## FGaT (Fe3GaTe2) in P6_3/mmc, compare: mixture
LDA results
V_0 (LDA): 17.81 Å^3/atom
E_f (LDA): -0.098 eV/atom
largest magnetic moment on any atom from DFT-LDA: 2.04 Bohr magnetons

## Bi2MgS4 in Fd-3m
HSE06 results
ΔE_f: -0.66 eV/atom

## HfAl4C4 in P6_3mc, temperature: 300, doping: 20
r2SCAN with spin-orbit coupling results
inertial (conductivity) effective mass at 300 K with 10²⁰ electrons/cm³: 0.44 mₑ
peak thermoelectric power factor (PF) for electrons at 300 K with a constant relaxation time of 10 fs: 26.2 μW/(cm K²)
n-type PF_max (best axis, 300 K, τ = 10 fs): 39.3 μW/(cm K²)
conductivity effective mass at a hole concentration of 10²⁰ cm⁻³ and 300 K: 2.03 mₑ
power factor S²σ at optimal hole doping at 300 K for a relaxation time of 10 fs: 10.8 μW/(cm K²)
best-axis power factor S²σ at optimal hole doping at 300 K for a relaxation time of 10 fs: 13.7 μW/(cm K²)

## Ir2SnAs4Te in Pnnm
r2SCAN results
ΔE_f: -0.36 eV/atom

## Zn16Ge15Sb32Te in P-4
HSEsol results
magnetic moment per atom: 0.00 μB/atom

## InHf3S6 in C2/m, (10-1) surface
r2SCAN results
remark: on (10−1), next to Hf and S
kinetic barrier to dissociative adsorption of H2 gas with the r2SCAN meta-GGA: 1.05 eV
dissociation barrier of adsorbed H2 (r2SCAN): 1.19 eV
transition-state (TS) energy for H2 splitting at the r2SCAN level: 1.05 eV
E_ads(dissociated H2, adjacent fragments, r2SCAN): 0.98 eV

## R-niobium(V) oxide in C2/m
r2SCAN results
shear elastic modulus: 55 GPa
elastic modulus: 149 GPa
experiment: Nb2O5 (P2/m): shear modulus 58.5 GPa (polycrystal, 295 K, sonic resonance); Nb2O5 (phase not stated): Young's modulus 180 GPa (298 K)

## orthorhombic lanthanum indate
r2SCAN results
ΔE_f: -2.81 eV/atom

## PdCu5Au6 in P4/mmm
r2SCAN results
magnetic moment per atom: 0.00 μB/atom

## NaLi2Hg2Zn7In3S15 in Cm
r2SCAN results
ΔE_f: -0.91 eV/atom

## Sr2Nb2O7 in Fd-3m
r2SCAN results
crystallographic density D_x: 5.20 g cm⁻³
energy above the lowest-energy combination of other phases: 75 meV/atom
atomization energy per atom: 6.43 eV/atom
experiment: Sr2Nb2O7 (Cmc21): density 5.1 g/cm³ (X-ray density)

## ordered Cu2Te2.5S0.5 in Pmmn, (021) slab
r2SCAN results
surface energy per unit area: 0.25 J/m^2